Computed values

We ran r²SCAN+U on K₂MnCrO₄ (Pc, no. 7) and found that its maximum magnetic moment on an individual atom is 3.94 Bohr magnetons, its magnetization is 0.27 T and its min(E_non-FM) − E_FM is -29 meV per magnetic atom.
When Eu₂Au₂Cd (Immm, no. 71) is calculated with DFT (r2SCAN), the ΔH_f is -0.72 eV/atom.
When CsFeTaTe₄ (I4̄, no. 82) is calculated with DFT (r2SCAN), the magnetic moment is 0.00 Bohr magnetons per atom.
When ordered K₀.₅Na₀.₅BO₂ (P2₁/m, no. 11) is calculated with hybrid DFT (HSE06), the V/N is 13.9 Å³ per atom.
When GaHfS₃ (P3̄m1, no. 164) is calculated with hybrid DFT (HSE06), the calculated direct band gap is 2.26 eV.
We ran DFT (PBE) on CrRuIrGe (F-43m) and found that its maximum magnetic moment on an individual atom is 2.55 Bohr magnetons, its magnetization is 0.63 T, its magnitude of the spin polarisation P at the Fermi energy is 99 % and its min(E_non-FM) − E_FM is 1 meV per magnetic atom.
We ran r²SCAN+U on ScAlO₃ (P6₃/mmc, no. 194) and found that its V/N is 10.3 Å³ per atom. Experiment gives ScAlO3 (Pnma) a volume of 9.30 Å³/atom (283 K, diffraction).
We ran DFT (r2SCAN) on Li₄Zn₂Si₃ (I4̄, no. 82) and found that its magnetic moment is 0.00 Bohr magnetons per atom.
We ran DFT (r2SCAN) on RbBiF₆ (R3̄, no. 148) and found that its ρ_calc is 5.07 g/cm^3, its energy relative to the most stable decomposition products is -88 meV atom⁻¹ and its atomisation energy per atom is 3.44 eV/atom.
We ran r²SCANh on Ba₂Fe₂O₅ (C2, no. 5) and found that its V/N is 16.1 Å³ per atom.
When MgCoFe4O8 (C2/m) is calculated with spin-polarised G₀W₀@HSE06 (with PBEsol+U's spin-orbit coupling added), the energy separation between spin-up and spin-down conduction band minima from one-shot GW on HSE06 with spin-orbit interaction is 0.74 eV, the E_g (HSE06+G0W0+SOC) is 2.56 eV and the onset of unoccupied d states measured from E_C (G0W0+SOC, HSE06 starting point) is 0.00 eV.
When Pb₂LuNbO₆ (R3, no. 146) is calculated with DFT (r2SCAN), the ΔH_f is -2.52 eV/atom.
When Ba4CdZnP4 (Cm) is calculated with r²SCAN+rVV10, the magnetic moment is 0.00 Bohr magnetons per atom.
When Hf₂OF₆ (I4/mmm, no. 139) is calculated with DFT (PBE), the ΔH_f is -3.59 eV/atom.
When EuMg (Pm-3m) is calculated with DFT (r2SCAN), the ΔH_f is -0.10 eV/atom.
We ran DFT (r2SCAN) on RbNa₂BO₃ (Pmmn, no. 59) and found that its magnetic moment is 0.00 Bohr magnetons per atom.
When NbIr (P4/mmm) is calculated with DFT (r2SCAN), the V/N is 15.8 Å³ per atom. In experiments on it, the volume is 15.67 Å³/atom (diffraction).
We ran DFT (r2SCAN) on Li2Sm (P63/mmc) (remark: 4f levels left out) and found that its calculated E_gap is 0.00 eV.
We ran r²SCAN+rVV10 on LiEuAs (Pnma, no. 62) and found that its shear modulus μ is 35.1 GPa and its Young's modulus E is 84 GPa.
We ran DFT (r2SCAN) on TaMoC (P2₁/c, no. 14) and found that its ρ_calc is 12.24 g/cm^3, its atomisation energy per atom is 7.47 eV/atom and its electronic DOS g(E_F) is 0.47 per eV per atom.
We ran r²SCAN+U on MgNiO₂ (R3̄m, no. 166) and found that its calculated E_gap is 3.92 eV.
When Fe₃W₇N₁₂ (C2/m, no. 12) is calculated with DFT (r2SCAN), the ΔH_f is -0.47 eV/atom.
We ran r²SCAN+rVV10 on SrRu₂As₂ (I4/mmm, no. 139) and found that its ΔH_f is -0.76 eV/atom.
We ran DFT (PBE) on LaFe₃Al (P4/nmm, no. 129) and found that its magnetic moment is 0.00 Bohr magnetons per atom.